Within DFT-PBE, chalcopyrite silver gallium sulfide (+2% equibiaxial strain in (001)) is found to have a strain along the (001) plane normal of -2.848 %.
Rb3FeF5 in P4/mbm was studied in DFT-r2SCAN, where its magnetization M equals 0.45 μB per atom.
Within DFT-PBE, calcite-type GaBO3 in R-3c (+3% biaxial strain in the (0001) plane, other dimensions held) (remark: doubtful) is found to have a hole eff. mass (directional harmonic avg.) of 1.437 m₀ and a strain energy of 23.82 meV per atom.
Within DFT-PBEsol, aluminum nitride in P6₃/mmc, no. 194 (relaxed from the NiAs structure type) (remark: without LO-TO splitting) is found to have a highest phonon wavenumber at q = 0 (without LO–TO splitting) of 786 cm-1. Experiment gives AlN (F-43m) a highest zone-centre phonon of 646 cm⁻¹ (film, infrared spectroscopic ellipsometry).
stannite-type copper manganese tin sulfide (uniaxially strained by +1.5% along [100], zero transverse strain) was studied in DFT-PBE (remark: doubtful), where its σ (uniaxial, tension positive) equals 1.375 GPa.
A nanosheet of Fe₂AsI was studied in PW91, where its average DOS within approximately ±0.2 eV of the Fermi level equals 0.699 states/eV per atom, its spin polarization P close to the Fermi level equals 16.68 % and its maximum atom-resolved spin moment equals 2.296 Bohr magnetons.
ZrMoSe₃Te in P3m1, no. 156 (-1.6% equibiaxial strain in (0001)) was studied in DFT-r2SCAN, where its average DOS within approximately ±0.2 eV of the Fermi level equals 0.381 states/eV per atom.
MoReS₂Se₂ in P6̄m2, no. 187 was studied in rev-vdW-DF2, where its average DOS within approximately ±0.2 eV of the Fermi level equals 0.390 states/eV per atom.
Within DFT-r2SCAN, Mg₃ZnO₄ in Pm3̄m, no. 221 (P = 20 GPa) is found to have a calculated band gap Eg of 3.62 eV.
Within DFT-PBEsol, WMoSi₂C₄ in P3m1, no. 156 (+1% equibiaxial strain in (0001)) is found to have a calculated band gap Eg of 0.00 eV.
Within revTPSS, SrCaSTe in R3m, no. 160 is found to have a hole eff. mass (directional harmonic avg.) of 0.422 m₀.
Cd₅HgS₂Se₄ in P3m1, no. 156 was studied in r²SCAN+D3(BJ) (remark: doubtful: it includes the strain energy of another functional's geometry), where its ΔEf equals -0.66 eV atom⁻¹.